First-principles data

Crystal & Symmetry & System & measured & Functional & Remark & Result \\
\hline
TiBr$_2$I & Ama2 & neutral vacant Ti site, periodic cell with 32 atoms & - & rVV10 & - & DOS near E$_F$ (about ±0.4 eV) 0.741 states/eV per atom; spin polarization P close to the Fermi level 8.69 %; largest local magnetic moment (spin contribution) 0.352 Bohr magnetons \\
In$_4$Sb$_4$Se$_3$S & Cm & - & - & r2SCAN+D3(BJ) & - & harmonic average of the effective mass of holes over crystal directions 0.829 m₀; energy relative to the composition-weighted average of InSbSe and InSbS in their Pm forms -0.592 meV/atom \\
Pb$_4$SSe$_3$ & P-1 & Sb at the S position, site fraction 1/4 & - & r²SCAN & - & lattice parameter along the a axis 4.341 angstrom; lattice constant b 7.531 angstrom; c 7.535 angstrom; mean distance between the dopant and its 6 nearest neighbours 3.104 angstrom; relative change in volume per atom 1.040 % \\
InAlN2 & Pmm2 & Cd substituting for In (site 1 of 2), 1 in 12 & - & PET-OMat-S (machine-learned potential) & - & ΔE$_{sub}$ 1.6 eV \\
KBS2 & R-3c & - & volume = 24.41 Å³/atom (diffraction) & PBEsol & - & volume 24 Å^3/atom \\
RuAl$_2$ & I4/mmm & (0 0 1) surface plane, thickness t = 8.4 Å & bulk RuAl2 (Fddd): band gap = 0.3 eV (polycrystal, 95% dense, Arrhenius fit of resistivity above 500 K) & PBEsol & - & theoretical energy band gap 0.0 eV \\
Nb$_5$MoC$_3$N$_3$ & P3m1 & neutral vacant Nb site (site 1 of 5), periodic cell with 48 atoms & - & r²SCAN & - & average outward relaxation of the first-neighbor shell around the defect 0.060 angstrom; largest host-atom relaxation distance 0.107 angstrom \\
Lu$_4$B$_3$C$_4$ & P2/m & Se at the C position (site 2 of 2), site fraction 1/16 & - & HSE06 & doubtful: the cells may differ in a second way, such as a distortion that only some of them made, so their differences needn't come from the stated change & DOS near E$_F$ (about ±0.4 eV) 0.140 states/eV per atom \\